1. K3CO3F (#167), -1% biaxial strain in the (10-10) plane: HSE06@PBE calculated Eg^dir 5.723 eV
2. ordered Al1.5Ga0.5O3 (#146), at 12 GPa: LDA calculated Eg^dir 5.409 eV; vs measured: Al1.5Ga0.5O3 (alloy, R-3c): band gap 7.88 eV (film, XPS energy-loss onset)
3. InCu7O4 (#12): r²SCAN calculated Eg^dir 0.704 eV
4. HfZrTiGeO8 (#82), +1% biaxial strain in the (001) plane: rSCAN calculated Eg^dir 3.682 eV
5. Tl3ClBr2 (#187), +3.38% shear strain between [0001] and [1-100]: GGA-PBE calculated Eg^dir 1.834 eV
6. ZrO2 (#137), at 8 GPa: BLYP calculated Eg^dir 3.979 eV; vs measured: ZrO2 (tetragonal, P42/nmc): smallest direct gap 5.87 eV (film, nanostructure, 5 nm layers in Al2O3 nanolaminate, Al2O3 absorption subtracted, optical transmission and reflection)
7. TiGeSi2O8 (#156), at 20 GPa: HSEsol calculated Eg^dir 6.277 eV
8. ZrSnS3Se (#156): LDA calculated Eg^dir 1.190 eV
9. Hf2ZrTiO8 (#25), at 3 GPa: GGA-PBEsol calculated Eg^dir 2.873 eV
10. ordered W0.5Mo0.5Se2, two-dimensional structure: WC calculated Eg^dir 1.536 eV
11. InAlPAs (Pm), on the lattice of InGaPAs: r²SCAN calculated Eg^dir 1.593 eV
12. Sc2YAlO6 (#146): HSE calculated Eg^dir 6.558 eV
13. thortveitite-type Mg2As2O7 (#12), +1.6% uniaxial strain along [100]: GW (G0W0@PBE) calculated Eg^dir 5.865 eV
14. MgCd4ZnS6 (#156), -2.4% biaxial strain in the (10-10) plane: HSE06@PBE calculated Eg^dir 2.323 eV
15. GeBi2Se2Te2, two-dimensional structure: r²SCAN calculated Eg^dir 1.059 eV
16. ordered InP0.5As0.5 (#156): GGA-PBEsol (remark: doubtful: the gap is so narrow that the bands may be crossed or inverted) calculated Eg^dir 0.079 eV
17. AgNO2 (Imm2), +2.4% uniaxial strain along [100]: GW (G0W0@PBE) calculated Eg^dir 3.644 eV
18. cuprite Cu2O: revPBE calculated Eg^dir 0.414 eV; vs measured: band gap 2.2 eV (direct)
19. CsCl-type CsI, -1.2% biaxial strain in the (110) plane: GW (G0W0@LDA) calculated Eg^dir 5.591 eV; vs measured: CsI (B2 (CsCl type), Pm-3m): band gap 6.4 eV (at zero pressure)
20. NaBiHf2O6 (#99): r²SCAN calculated Eg^dir 3.376 eV
21. cubic SrF2 (Fm-3m): HSEsol calculated Eg^dir 9.085 eV
22. YScInN3 (P3m1), +1.2% shear strain between [11-20] and [0001]: HSEsol calculated Eg^dir 3.140 eV
23. K3VO4 (#121): GGA-PBE calculated Eg^dir 3.814 eV
24. SnCdO2 (P4mm): HSE06@PBE calculated Eg^dir 1.458 eV